Calculated properties

PBEsol gives hcp cadmium metal (at p = 6 GPa) (remark: doubtful: the k-mesh, or the interpolation on it, may be too coarse) a N(E) within ~0.2 eV of E_F of 0.282 states/eV per atom, a mean Fermi speed of 11.52 10⁵ m/s, a free-carrier plasma energy averaged over all directions of 8.389 eV, a basal-plane Drude plasma energy ħω_p of 7.316 eV, a Drude plasma frequency for light polarized along c of 10.20 eV and a mean ρ_0 × λ over crystal directions of 10.07 10⁻¹⁶ Ω m².
r2SCAN predicts that NbIr3 (Pm-3m) (+1.5% biaxial strain in the (001) plane) has a N(E) within ~0.2 eV of E_F of 0.362 states/eV per atom, a mean Fermi speed of 6.364 10⁵ m/s, a strain energy of 12.23 meV/atom and a half-trace of the in-plane stress tensor (compression negative) of 8.528 GPa.
LDA gives Sr2IrH5 (I4mm) (+2.4% uniaxial strain along [001]) a V/N of 13 Å^3/atom.
vdW-DF3-opt2 predicts that InSrCsBr6 (P312) has an effective mass of electrons of 0.61 m0.
r2SCAN predicts that Ti3NbAl2Ru6 (C2/m) has a mean bond length at the Nb site for 8-fold coordination of 2.646 Å and a mean bond length at the Al site for 8-fold coordination of 2.646 Å.
PBEsol predicts that MgY4Se7 (Cm) (+2% uniaxial strain along [010]) (remark: doubtful) has a static dielectric constant of 21.
GFN1-xTB (tight binding) predicts that W (Cccm) has a V/N of 17 Å^3/atom. Experiment gives W (Im-3m) a volume of 15.85 Å³/atom (298 K, diffraction).
HSE06 predicts that Ag2SbS3 (Imm2) (remark: doubtful: it relaxed to a cell whose proportions differ from the given one's by over 8%) has a lowest zone-centre optic mode frequency (negative when imaginary) of 38.66 cm⁻¹.